[r2SCAN meta-GGA] LiSrSbS3 (P21/c): heat of formation = -1.36 eV per atom
[r2SCAN+D4] enargite-type Cu3PS4: heat of formation = -0.38 eV per atom
[HSE06+D3] BaZnCl4 (Pnna, #52): heat of formation = -2.17 eV per atom
[r2SCAN meta-GGA] CdGaSbS (R3m, #160): heat of formation = -0.51 eV per atom
[r2SCAN+rVV10] Sr2Nb5O9 (P4/mmm, #123): heat of formation = -2.85 eV per atom
[r2SCAN+rVV10] Ba3Zn2Sb4 (C2/m): heat of formation = -0.93 eV per atom
[r2SCAN meta-GGA] Pb2Ga2S5 (Pna21, #33): heat of formation = -0.78 eV per atom
[r2SCAN+rVV10] Mg7Sn4 (Immm, #71): heat of formation = -0.10 eV per atom
[rev-vdW-DF2] 2H-MoTe2 (P63/mmc): heat of formation = -0.25 eV per atom; vs experimental value: MoTe2 (P21/m): formation enthalpy = -84 kJ/mol (powder, 298.15 K, quoted from O'Hare and Hope)
[DFT (PBEsol)] CrRu3 (P63/mmc, #194): heat of formation = 0.01 eV per atom
[r2SCAN meta-GGA] Rb2AgCrCl6 (P-3m1, #164): heat of formation = -1.67 eV per atom
[r2SCAN meta-GGA] ScFe4Si2 (Pnnm, #58): heat of formation = -0.39 eV per atom
[r2SCANh] TiSn2O6 (P42/mnm, #136): heat of formation = -2.33 eV per atom
[r2SCAN meta-GGA] Ca3Al (Pnma, #62): heat of formation = -0.14 eV per atom
[HSE06 hybrid DFT] BaTa2O6 (Pbam, #55): heat of formation = -3.12 eV per atom
[r2SCAN+rVV10] LiCaAs (Pnma, #62): heat of formation = -1.24 eV per atom
[r2SCANh] ZnMoN2 (P63mc, #186): heat of formation = -0.42 eV per atom
[r2SCAN meta-GGA] MoIrSi (Pnma, #62): heat of formation = -0.57 eV per atom
[r2SCAN meta-GGA] SrCa(O2)2 (C2, #5): heat of formation = -2.12 eV per atom
[r2SCAN meta-GGA] L12 MnPt3: heat of formation = -0.52 eV per atom
[r2SCAN meta-GGA] Sc2Mg2Hf (I4/mmm): heat of formation = -0.03 eV per atom
[r2SCAN meta-GGA] Tb7NiI12 (R-3, #148): heat of formation = -1.44 eV per atom
[r2SCAN meta-GGA] La4Pd5Cu2 (P2/m): heat of formation = -0.69 eV per atom
[r2SCAN meta-GGA] Y2InS (P63/mmc, #194): heat of formation = -1.41 eV per atom
[r2SCAN meta-GGA] Sc6CoSb2 (P-62m): heat of formation = -0.65 eV per atom
[r2SCAN meta-GGA] Ti4MnPd3 (P4/mmm): heat of formation = -0.46 eV per atom
[r2SCAN+U] Cu6Mn9O20 (C2/m, #12): heat of formation = -1.57 eV per atom
[HSE06+D3] Sr2SCl2 (P-3m1): heat of formation = -2.65 eV per atom
[r2SCAN+rVV10] PrSbTe (P4/nmm, #129): heat of formation = -1.41 eV per atom
[r2SCAN meta-GGA] Y2NiAlGe5 (Amm2, #38): heat of formation = -0.56 eV per atom
[r2SCAN meta-GGA] Nb3W2Mo4 (P-3m1, #164): heat of formation = -0.10 eV per atom
[r2SCAN meta-GGA] Sr2AlSi3 (Imm2, #44): heat of formation = -0.41 eV per atom